[PBEsol+D3] SrMg₂Tl [P4/mmm]: mean density of states in a window of roughly ±0.2 eV centred on EF = 0.539 states/eV per atom, Fermi velocity averaged over the Fermi surface = 6.467 10⁵ m/s
[DFT-PBEsol] Ti₂TaPd₃Ge₃ [Amm2], +3% biaxial strain in the (100) plane: mean density of states in a window of roughly ±0.2 eV centred on EF = 0.561 states/eV per atom
[GFN1-xTB (tight binding)] ZrPtSe₄ [P2/m], at 1 GPa (remark: doubtful: it relaxed to a cell whose proportions differ from the given one's by over 8%): mean density of states in a window of roughly ±0.2 eV centred on EF = 0.166 states/eV per atom
[SCAN] nickel monoaluminide [C2/m], -1% biaxial strain in the (010) plane: mean density of states in a window of roughly ±0.2 eV centred on EF = 0.483 states/eV per atom
[DFT-r2SCAN] ordered Sn₀.₅Ge₀.₅ [P6₃/mmc]: mean density of states in a window of roughly ±0.2 eV centred on EF = 0.500 states/eV per atom
[DFT-PBE] TaW [Cmmm], +3% uniaxial strain along [010], other dimensions held: mean density of states in a window of roughly ±0.2 eV centred on EF = 0.763 states/eV per atom, Fermi velocity averaged over the Fermi surface = 6.279 10⁵ m/s, E_strain = 15.86 meV per atom, uniaxial stress σ (positive in tension) = 9.598 GPa
[DFT-r2SCAN] NbWTe₄ [P6̄m2], -2% biaxial strain in the (0001) plane: mean density of states in a window of roughly ±0.2 eV centred on EF = 0.563 states/eV per atom
[DFT-PBE] InBTeF₄ [F4̄3m] (remark: doubtful): mean density of states in a window of roughly ±0.2 eV centred on EF = 0.103 states/eV per atom
[PBE+D3(BJ)] VSnSe₄ [P3̄m1], +1.2% shear strain between [1-100] and [0001]: mean density of states in a window of roughly ±0.2 eV centred on EF = 0.441 states/eV per atom, spin polarization around the Fermi energy = 69.64 %, largest local magnetic moment (spin contribution) = 1.329 μB, E_strain = 0.120 meV per atom, shearing stress = 0.139 GPa
[DFT-PBE] GaGe [F4̄3m], on the lattice of SnGe: mean density of states in a window of roughly ±0.2 eV centred on EF = 0.729 states/eV per atom, Fermi velocity averaged over the Fermi surface = 6.159 10⁵ m/s
[PBE+D3(BJ)] SbNbP₂Cl₂ [P6̄m2], at 0.5 GPa: mean density of states in a window of roughly ±0.2 eV centred on EF = 0.502 states/eV per atom
[DFT-PBE] V2RuFe [P4/mmm]: mean density of states in a window of roughly ±0.2 eV centred on EF = 1.200 states/eV per atom, Fermi velocity averaged over the Fermi surface = 2.238 10⁵ m/s, spin polarization around the Fermi energy = 41.76 %, largest local magnetic moment (spin contribution) = 1.470 μB
[DFT-PBEsol] IrCu2 [I4/mmm]: mean density of states in a window of roughly ±0.2 eV centred on EF = 0.871 states/eV per atom, Fermi velocity averaged over the Fermi surface = 3.785 10⁵ m/s, G_Hill = 78.27 GPa, modulus of elasticity (Hill average) = 210.2 GPa, elastic modulus C11 = 346.2 GPa, elastic modulus C12 = 173.9 GPa
[PW91] MnFeNi6 [P4/mmm], +1.2% biaxial strain in the (110) plane: mean density of states in a window of roughly ±0.2 eV centred on EF = 0.793 states/eV per atom, spin polarization around the Fermi energy = -37.39 %, largest local magnetic moment (spin contribution) = 3.329 μB
[DFT-PBEsol] Cr₃SiP [P4̄2₁m]: mean density of states in a window of roughly ±0.2 eV centred on EF = 0.629 states/eV per atom, spin polarization around the Fermi energy = 46.27 %, largest local magnetic moment (spin contribution) = 1.313 μB
[DFT-PBEsol] Ni₂CuAl₃ [Pm], +1.5% biaxial strain in the (100) plane, other dimensions held: mean density of states in a window of roughly ±0.2 eV centred on EF = 0.421 states/eV per atom, E_strain = 5.250 meV per atom, average in-plane stress (tensile positive) = 4.352 GPa
[PW91] ordered Hf₀.₅Ti₀.₅Si₂ [Amm2], +3% biaxial strain in the (001) plane, other dimensions held: mean density of states in a window of roughly ±0.2 eV centred on EF = 0.289 states/eV per atom, E_strain = 28.48 meV per atom, average in-plane stress (tensile positive) = 8.965 GPa
[RPBE] rubidium [Im3̄m], +3% uniaxial strain along [001]: mean density of states in a window of roughly ±0.2 eV centred on EF = 0.927 states/eV per atom, Fermi velocity averaged over the Fermi surface = 7.400 10⁵ m/s, E_strain = -0.495 meV per atom, uniaxial stress σ (positive in tension) = -0.023 GPa
[RPBE] HfTi₃C₂N₂ [Pmm2], +3% uniaxial strain along [010]: mean density of states in a window of roughly ±0.2 eV centred on EF = 0.291 states/eV per atom
[optB88-vdW] AuCuSn8 [C222] (remark: doubtful): mean density of states in a window of roughly ±0.2 eV centred on EF = 0.494 states/eV per atom
[DFT-PBEsol] TiNb₄CN₄ [C2/m], +3% uniaxial strain along [100]: mean density of states in a window of roughly ±0.2 eV centred on EF = 0.429 states/eV per atom, E_strain = 9.485 meV per atom, uniaxial stress σ (positive in tension) = 9.784 GPa
[optB88-vdW] NbSiC₂ [P6₃mc]: mean density of states in a window of roughly ±0.2 eV centred on EF = 0.426 states/eV per atom
[DFT (LDA)] CaCu5-type LaCo5 [P6/mmm]: mean density of states in a window of roughly ±0.2 eV centred on EF = 1.703 states/eV per atom, spin polarization around the Fermi energy = -70.42 %, largest local magnetic moment (spin contribution) = 1.380 μB; vs expt.: ordered moment = 1.76 μB (for Co, 293 K, time-of-flight neutron powder diffraction)
[DFT (LDA)] Ge2SbGaTe5 [P3m1], +1.5% biaxial strain in the (0001) plane (remark: doubtful): mean density of states in a window of roughly ±0.2 eV centred on EF = 0.223 states/eV per atom